Q: What does rigid-ion Morse (force field) give for MgAl10O16 (space group R3m, no. 160) (-1.6% uniaxial strain along [1-100])?
A: The volume is 9 Å³ per atom.

Q: What does DFT-PBEsol give for beta-Li3TaO4 (space group C2/c) (-1% uniaxial strain along [001])?
A: The volume is 9 Å³ per atom.
Measurements on unstrained Li3TaO4 (C2/c) find a volume of 9.43 Å³/atom (293 K, diffraction).

Q: What does DFT-PBEsol give for NaSr2Fe2N3 (space group Cc, no. 9)?
A: The volume is 16 Å³ per atom.

Q: What does DFT (r2SCAN) give for Cd3Y3AgCuZn (space group P-6)?
A: The volume is 22 Å³ per atom.

Q: What does PET-MAD-S 1.6+D3(BJ) (machine-learned potential) give for C16F8I2 (space group P2_1/c, no. 14) (at 4 GPa) (remark: doubtful: it relaxed to a cell whose proportions differ from the given one's by over 8%)?
A: The volume is 13 Å³ per atom.
Experiment gives C16F8I2 (P21/c) at ambient pressure a volume of 15.33 Å³/atom (123 K, diffraction).

Q: What does DFT-PBEsol give for Cs2TlCl5 (space group I4mm, no. 107)?
A: The volume is 36 Å³ per atom.
In the lab, Cs2TlCl5 (Pnma) shows a volume of 32.49 Å³/atom (diffraction).

Task: estimate the SevenNet-0+D3(BJ) (machine-learned potential) result for beta-acetonitrile (C2H3N).
Answer: volume 9 Å³ per atom
Experimentally, it has a volume of 10.74 Å³/atom (206 K, diffraction).

Q: What does DFT (r2SCAN) give for SrCaLa4O8 (space group Amm2)?
A: The volume is 17 Å³ per atom.

Task: estimate the DFT-PBEsol result for Al2ZrTaN4 (space group P2/m, no. 10).
Answer: volume 10 Å³ per atom

Q: What does MACE-MPA-0 (machine-learned potential) give for ZrW2TaC4 (space group C2/m, no. 12)?
A: The volume is 11 Å³ per atom.

Q: What does DFT-PBEsol give for Hf4O5 (space group I4/m, no. 87)?
A: The volume is 12 Å³ per atom.

Task: estimate the r²SCAN+rVV10 result for SnClI (space group Pnma, no. 62) (+1% uniaxial strain along [010]).
Answer: volume 32 Å³ per atom